YbAuBi (F-43m): calculated and measured properties

### Volume
| source | value | notes |
|---|---|---|
| r2SCAN | 27.07 Å³/atom | calculated |
| r²SCAN+rVV10 | 26.54 Å³/atom | calculated |
| lab | 26.74 Å³/atom | diffraction |